Simulation summary

When BaSnSO6 (space group F-43m) is calculated with LDA, the volume is 12.2 Å³ per atom.

When ScGaAl2N4 (space group Cm) is calculated with LDA, the volume is 11.4 Å³ per atom.

When PbSiPAs (space group R3m) is calculated with LDA, the mean electron mass is 0.31 electron masses.

We ran PET-OMAD-S (machine-learned potential) on TiTaRe2 (space group Pmmm) (ε_biax = +1% in the (010) plane) and found that its energy relative to the unstrained cell is 3.039 meV/atom and its mean in-plane stress, positive in tension is 3.173 GPa.

When Ta3Ge2Si4 (space group C2) (-1% uniaxial strain along [100]) is calculated with PBEsol, the density of states within about 0.2 eV of the Fermi level is 0.383 states/eV per atom.

We ran PBE on WSiO4 (space group I-4m2) and found that its density of states within about 0.2 eV of the Fermi level is 0.482 states/eV per atom.

When Nb3Mo4 (space group C2/m) is calculated with PET-OMAD-S (machine-learned potential), the energy of formation is -0.11 eV per atom.

We ran HSE06@PBE on 3C-SiC (under 12 GPa) and found that its theoretical band gap is 2.25 eV. As measured, SiC (β, sphalerite, F-43m) at ambient pressure has a band gap of 2.3 eV (298 K).

When PtAg (space group Pm) is calculated with PBEsol, the volume is 15.6 Å³ per atom.

When a sheet of GeCrTe3 (strained +0.8% along both in-plane axes) is calculated with LDA, the ionization potential is 5.16 eV.

We ran PET-OMAD-S (machine-learned potential) on LuAlSn (space group Imma) and found that its bulk modulus is 71 GPa.

We ran r2SCAN on VCoB2 (space group I-4m2) and found that its theoretical band gap is 0.00 eV.

When ZnSiO3 (space group Ibam) (ε_biax = -2% in the (100) plane) is calculated with PBEsol, the theoretical band gap is 3.59 eV.

We ran r2SCAN on WMoS4 (space group P-3m1) (remark: doubtful: it includes the strain energy of another functional's geometry) and found that its energy of formation is -0.96 eV per atom.

When hexagonal VB2 (ε_biax = -3% in the (0001) plane) is calculated with MACE-MPA-0 (machine-learned potential), the lowest optical phonon at the zone centre (negative if imaginary) is 444.0 cm⁻¹.

When ordered Si0.5Sn0.5 (space group R3m) is calculated with PBE, the volume is 27.9 Å³ per atom.

We ran PBEsol on AuAg2CuIn12 (space group Pmm2) (ε_biax = +0.8% in the (100) plane) and found that its volume is 24.0 Å³ per atom.

When Ge3SiO8 (space group Pmm2) is calculated with PW91 (remark: doubtful: it includes the strain energy of another functional's geometry), the energy of formation is -1.80 eV per atom.

When ordered Hf0.25Zr0.75 (space group P-6m2) is calculated with PET-OMAD-S (machine-learned potential), the energy of formation is 0.00 eV per atom.

When PbTiO3 (space group Amm2) is calculated with PBEsol, the theoretical band gap is 1.86 eV.

When Al2ScN3 (space group P3m1) (+3% uniaxial strain along [1-100]) is calculated with PBEsol, the theoretical smallest direct gap is 3.050 eV.

When a sheet of KBiCl4 is calculated with HSE06@PBE, the theoretical smallest direct gap is 3.878 eV.

We ran rev-vdW-DF2 on ordered Sn0.5Ge0.5O (space group P4/nmm) (ε_biax = -1.5% in the (001) plane) and found that its energy relative to the unstrained cell is 4.877 meV/atom and its mean in-plane stress, positive in tension is -3.139 GPa.

We ran WC on GeSb2Se4 (space group I-4m2) and found that its energy of formation is -0.17 eV per atom.

When AuSn2 (space group Fm-3m) is calculated with MS2 (remark: doubtful), the mean Fermi velocity is 9.918 10⁵ m/s.

We ran GFN1-xTB (tight binding) on Si5CGe4 (space group Imm2) (+1% biaxial strain in the (001) plane) (remark: without LO-TO splitting) and found that its top optical phonon is 599 cm⁻¹.

When ordered Cd0.4Zn0.6S0.8Se0.2 (space group R3m) is calculated with PBEsol, the volume is 22.0 Å³ per atom.

We ran GFN1-xTB (tight binding) on GaB5N5P (space group P3m1) (+1.2% biaxial strain in the (0001) plane) (remark: doubtful: it relaxed to a cell whose proportions differ from the given one's by over 8%) and found that its volume is 8.0 Å³ per atom.

When ordered ZnTe0.5S0.5 (space group P-4m2) is calculated with PBE, the density is 4.897 g/cm³, the mean distance to the nearest neighbour is 2.473 Å, the lattice constant a is 4.122 Å, the lattice constant c is 5.797 Å and the mean distance from the Zn site to its 4 nearest neighbours is 2.524 Å.

When SnO2 (space group Cc) is calculated with PET-MAD-S 1.6 (machine-learned potential), the volume is 21.7 Å³ per atom. As measured, SnO2 (P42/mnm) has a volume of 11.91 Å³/atom (diffraction).

We ran PBEsol on a sheet of FeBr2 (strained +1% along both in-plane axes) and found that its work function is 5.16 eV.

We ran r2SCAN on GaAl2B2As5 (space group Imm2) ([100] axis strained uniaxially by -1%) and found that its hole mass (harmonic mean over directions) is 0.245 m_e, its energy relative to the unstrained cell is 0.960 meV/atom and its uniaxial stress, positive in tension is -1.647 GPa.